Task: estimate the HSE06 result for LaTa7O19 (space group P-6c2, hexagonal).
Answer: calculated minimum direct band gap 4.75 eV, calculated band gap with SOC 4.60 eV, crystallographic density Dx 8.44 g/cm³ and energy relative to competing phases -12 meV/atom

Q: What does r²SCAN+U give for RbFeMo2O8 (space group P-3m1, trigonal)?
A: The calculated minimum direct band gap is 2.94 eV.

Task: estimate the HSE06 result for La10Se19 (space group P42/n).
Answer: calculated minimum direct band gap 1.17 eV and calculated band gap with SOC 1.04 eV

Task: estimate the HSE06 result for ZnAl2SnN4 (space group I-42m, tetragonal).
Answer: calculated minimum direct band gap 2.88 eV and calculated band gap with SOC 2.87 eV

Measurements on LaCuOTe (P4/nmm) find a band gap of 2.31 eV (298 K, bulk sample) and a band gap of 2.29 eV (powder, 293 K, diffuse reflectance).
Task: estimate the HSE06 result for LaCuOTe (space group P4/nmm).
Answer: calculated minimum direct band gap 2.29 eV, calculated band gap with SOC 2.06 eV, crystallographic density Dx 6.99 g/cm³ and energy relative to competing phases -20 meV/atom

Task: estimate the HSE06 result for Cu2ZnSiTeS3 (space group Cm, monoclinic).
Answer: calculated minimum direct band gap 1.90 eV and calculated band gap with SOC 1.84 eV

Task: estimate the HSE06 result for DyTiO3Cl (space group C2/m, monoclinic) (remark: 4f levels left out).
Answer: calculated minimum direct band gap 4.95 eV

When LiBO2 (P21/c) is measured, the optical gap is 7.56 eV (vacuum-UV transmission cutoff). When LiBO2 (phase not stated) is measured, the density is 2.18 g/cm³ (298 K, monoclinic).
Task: estimate the HSE06 result for LiBO2 (space group I-42d, tetragonal).
Answer: calculated minimum direct band gap 9.30 eV, crystallographic density Dx 2.91 g/cm³ and energy relative to competing phases -19 meV/atom

Task: estimate the HSE06 result for SiAs2Te4 (space group R-3m, rhombohedral).
Answer: calculated minimum direct band gap 0.21 eV and calculated band gap with SOC 0.18 eV

Measurements on Cs2Cd3Te4 (Ibam) find a band gap of 2.45 eV (direct).
Q: What does HSE06 give for Cs2Cd3Te4 (space group Ibam, orthorhombic)?
A: The calculated minimum direct band gap is 2.49 eV.

Task: estimate the r²SCAN+U result for MgMnB2O5 (space group P-1, triclinic).
Answer: calculated minimum direct band gap 4.12 eV

Task: estimate the HSE06 result for SmVO4 (space group I41/amd) (remark: 4f levels left out).
Answer: calculated minimum direct band gap 4.60 eV